{"compound": "WMoO6", "space_group": "P21", "system": "-2.25% uniaxial strain along [010], other dimensions held", "method": "HSE06@PBE", "calculated E_g [eV]": 3.16}
{"compound": "La3InO", "space_group": "Pm-3m", "system": "on the lattice of Pr3InO", "method": "HSEsol", "calculated E_g [eV]": 0.00, "experiment": "unstrained La3InO (perovskite, Pm-3m): band gap 0 eV (a metal, no gap)"}
{"compound": "SiZrO₄", "space_group": "P4̄m2", "method": "GGA-PBEsol", "calculated E_g [eV]": 2.01, "experiment": "SiZrO4 (I41/amd): band gap 7.1 eV (estimate from synchrotron-excited luminescence spectra)"}
{"compound": "GeSi₃", "space_group": "P3m1", "system": "-2.4% biaxial strain in the (0001) plane", "method": "PBE0", "calculated E_g [eV]": 1.54}